First-principles data

crystal, space group, case, theory, remark, result, experiment
Ag8SnSe6, Pmn21, -, PBE, it relaxed far from the starting structure, unit cell dimension a 8.092 Å; cell length b 7.935 Å; c lattice constant 11.235 Å, "a = 11.07 Å (β', 298 K, on the paper's own axes)"
bismite (Bi2O3), -, -, r2SCAN, -, longitudinal acoustic velocity (vL) 3.20 km/s; transverse sound velocity 1.81 km/s; Debye temperature 230 K, Debye temperature 316 K (α)
tetragonal Na3SbS4, P-421c, -, r²SCAN+D4, -, formation energy from the elements -0.9 eV atom⁻¹, -
hexagonal Na3Sb, "P63/mmc, No. 194", -, PBE+D3, -, formation energy from the elements -0.5 eV atom⁻¹, "formation enthalpy -200 kJ/mol (298 K, thermochemical tables)"
orthorhombic Ba2SiO4, -, -, vdW-DF-cx, -, average volume per atom 16 Å3/atom, volume 15.84 Å³/atom (diffraction)
tetragonal CuAs2O4, "P42/mbc, No. 135", -, "PBE, Reuss's bound, as under hydrostatic pressure", -, incompressibility 9 GPa, -
tetragonal LaOCl, P4/nmm, -, BEEF-vdW, -, unit cell dimension a 4.148 Å; c lattice constant 7.036 Å, "a = 4.119, c = 6.883 Å (PbFCl type)"
tetragonal Cu2ZnSnS4, "I-4, No. 82", -, r2SCAN, -, average volume per atom 20 Å3/atom, "volume 20.02 Å³/atom (293 K, diffraction)"
orthorhombic Ba2YInSe5, "Cmc21, No. 36", -, revTPSS, -, formation energy from the elements -1.8 eV atom⁻¹, -
YAB (YAl3(BO3)4), -, -, BEEF-vdW, -, average volume per atom 9 Å3/atom, volume 9.03 Å³/atom (diffraction)
L10 FePt, P4/mmm, -, revTPSS, -, unit cell dimension a 2.692 Å; c lattice constant 3.718 Å, "a = 2.719, c = 3.722 Å (CuAu type (L1_0), primitive tetragonal cell, c/a = 1.369)"
tetragonal Sr2ZnSn2OS6, "P-421m, No. 113", -, PBE, -, formation energy from the elements -1.2 eV atom⁻¹, -
monoclinic Hg3Se2Br2, "C2/m, No. 12", using the r2SCAN-rVV10 relaxed structure, DD-r²SCANH with spin-orbit coupling, -, computed electronic band gap 2.7 eV, band gap 2.22 eV (direct)
chalcopyrite CuInS2, I-42d, -, BLYP, -, formation energy from the elements -0.5 eV atom⁻¹, formation enthalpy -221.7 kJ/mol
tetragonal YCrO4, "I41/amd, No. 141", -, rVV10, -, unit cell dimension a 7.158 Å; c lattice constant 6.322 Å, "a = 7.089, c = 6.281 Å (zircon, 300 K, powder XRD)"
LiYF4, I41/a, -, SCAN, -, average volume per atom 12 Å3/atom, volume 11.93 Å³/atom (diffraction)
TbMnO3, Pnma, -, B3LYP, the highest polar mode's, transverse optical phonon frequency at the Γ point 570 1/cm, -
PrH2, Fm-3m, -, r²SCAN+rVV10, -, unit cell dimension a 5.541 Å, a = 5.517 Å (fcc)
monoclinic GaBr3, "P21/c, No. 14", -, optB88-vdW, -, average volume per atom 32 Å3/atom, volume 32.76 Å³/atom (diffraction)
D-type Er2S3, -, -, r2SCAN, -, average volume per atom 23 Å3/atom, volume 22.95 Å³/atom (diffraction)
TaMn2 Laves phase, -, -, r²SCAN+rVV10, -, Ta spin magnetic moment ms 0.01 μB; Mn spin magnetic moment ms 2.65 μB, -
orthorhombic BaV2O5(SeO3), "Pnma, No. 62", -, BEEF-vdW, -, formation energy from the elements -2.2 eV atom⁻¹, -
monoclinic CaCuP2O7, "P21/c, No. 14", -, LDA, -, unit cell dimension a 5.155 Å; cell length b 7.905 Å; c lattice constant 13.010 Å; unit-cell angle β 111.67 degrees, -
rock-salt LiI, -, -, rVV10, -, incompressibility 23 GPa, bulk modulus 17.3 GPa (ultrasonic)